Computed values

When rock salt scandium antimonide (+0.5% equibiaxial strain in (110)) is calculated with MACE-MPA-0 (machine-learned potential) (remark: without LO-TO splitting), the top zone-centre optical mode is 195 cm-1.
When layered LCO (+1.5% equibiaxial strain in (0001)) is calculated with DFT (PBEsol) (remark: without LO-TO splitting), the top zone-centre optical mode is 575 cm-1. When unstrained LiCoO2 (rhombohedral layered, R-3m) is measured, the highest zone-centre phonon is 595 cm⁻¹ (Raman spectroscopy).
When half-Heusler LiCdN is calculated with DFT (PBEsol) (remark: without LO-TO splitting), the top zone-centre optical mode is 337 cm-1.
When cubic LaIn₃ (Pm3̄m, cubic) is calculated with DFT (PBE) (remark: without LO-TO splitting), the top zone-centre optical mode is 132 cm-1.
We ran DFT-LDA on hcp cadmium (at p = 1 GPa) (remark: without LO-TO splitting) and found that its top zone-centre optical mode is 130 cm-1.
We ran RPBE on cubic AuIn₂ (Fm3̄m, cubic) (+3% equibiaxial strain in (111)) (remark: without LO-TO splitting) and found that its top zone-centre optical mode is 108 cm-1.
We ran DFT (PBEsol) on hexagonal lanthana (P3̄m1, trigonal) (-2.4% equibiaxial strain in (0001)) (remark: without LO-TO splitting) and found that its top zone-centre optical mode is 445 cm-1. In the lab, unstrained La2O3 (P-3m1) shows a highest zone-centre phonon of 408 cm⁻¹ (single crystal, Raman spectroscopy).
We ran DFT (PBEsol) on tetragonal ZrWTi₂Si₄ (I4̄m2, tetragonal) (remark: without LO-TO splitting) and found that its top zone-centre optical mode is 444 cm-1.
We ran DFT (PBEsol) on wurtzite magnesium selenide (remark: without LO-TO splitting) and found that its top zone-centre optical mode is 289 cm-1.
When cubic PtCu₃ (Pm3̄m, cubic) (uniaxial strain ε = -1.2% along [001]) is calculated with DFT (PBEsol) (remark: without LO-TO splitting), the top zone-centre optical mode is 243 cm-1.
We ran PET-OMAD-S (machine-learned potential) on trigonal In₂AlN₃ (P3m1, trigonal) (remark: without LO-TO splitting) and found that its top zone-centre optical mode is 729 cm-1.
We ran vdW-DF2 on hexagonal RhAl₃ (P6̄m2, hexagonal) (remark: without LO-TO splitting) and found that its top zone-centre optical mode is 311 cm-1.